{"formula": "Ni5Te4", "sg": "I4/m, no. 87", "xc": "HSE06", "calculated band gap [eV]": 0.00}
{"formula": "SnPt2U2", "sg": "P4_2/mnm, no. 136", "lab value": "band gap = 0 eV (a metal, no gap)", "xc": "r²SCAN", "calculated band gap [eV]": 0.00}
{"formula": "CuNi3Mg2", "sg": "R-3m, no. 166", "xc": "r²SCAN", "calculated band gap [eV]": 0.00}
{"formula": "KAg5Cl8", "sg": "P-1", "xc": "HSE06", "calculated band gap [eV]": 0.56}
{"formula": "MgAgCaF6", "sg": "P4_2nm, no. 102", "xc": "HSE06", "calculated band gap [eV]": 2.57}
{"formula": "Ba2LaInS5", "sg": "Cmc21", "xc": "HSE06", "calculated band gap [eV]": 2.54}
{"formula": "ZnCuP2O7", "sg": "P-1, no. 2", "xc": "HSE06", "calculated band gap [eV]": 4.17}
{"formula": "HfPu3Na4Te8", "sg": "R-3m, no. 166", "xc": "HSE06", "calculated band gap [eV]": 0.00}
{"formula": "VU2Ba3S9", "sg": "P-3m1, no. 164", "xc": "HSE06", "calculated band gap [eV]": 1.27}
{"formula": "KC6HO4Cl2·2H2O", "sg": "P2_1/c, no. 14", "xc": "r²SCAN+rVV10", "calculated band gap [eV]": 1.55}
{"formula": "InY2SbO7", "sg": "Imma, no. 74", "lab value": "InY2SbO7 (pyrochlore, Fd-3m): optical gap = 2.62 eV", "xc": "GW (G₀W₀@r²SCAN)", "calculated band gap [eV]": 4.60}
{"formula": "Cd4GeSe6", "sg": "Cc, no. 9", "lab value": "band gap = 1.77 eV (single crystal, direct, photocurrent quantum yield spectra)", "xc": "r²SCAN+rVV10", "calculated band gap [eV]": 1.18}
{"formula": "VFe2Te3", "sg": "P2_1/m, no. 11", "xc": "r²SCAN+rVV10", "calculated band gap [eV]": 0.00}
{"formula": "NpNiKSe3", "sg": "P2_1/m, no. 11", "xc": "HSE06", "calculated band gap [eV]": 0.00}
{"formula": "Ca2Pt2Ge", "sg": "Fdd2", "xc": "HSE06", "calculated band gap [eV]": 0.00}
{"formula": "C16H16ClN3O4", "sg": "P-1, no. 2", "xc": "HSE06", "calculated band gap [eV]": 4.35}
{"formula": "PtPb2CaO6", "sg": "Cmmm, no. 65", "xc": "HSE06", "calculated band gap [eV]": 0.00}
{"formula": "PtGeS", "sg": "P2_13, no. 198", "xc": "r²SCAN", "calculated band gap [eV]": 1.21}
{"formula": "AlGaHgSe4", "sg": "I-4, no. 82", "xc": "r²SCAN+rVV10", "calculated band gap [eV]": 1.57}
{"formula": "Mg16TaAl12", "sg": "I-43m", "xc": "r²SCAN", "calculated band gap [eV]": 0.00}
{"formula": "Pd2LaSb", "sg": "R-3m, no. 166", "xc": "HSE06", "calculated band gap [eV]": 0.00}
{"formula": "NpMnLi2O6", "sg": "R3, no. 146", "xc": "HSE06", "calculated band gap [eV]": 2.67}
{"formula": "AgMnCr4Se8", "sg": "F-43m", "xc": "HSE06", "calculated band gap [eV]": 0.00}
{"formula": "Ir2Y2Ge", "sg": "C2/c, no. 15", "xc": "r²SCAN", "calculated band gap [eV]": 0.00}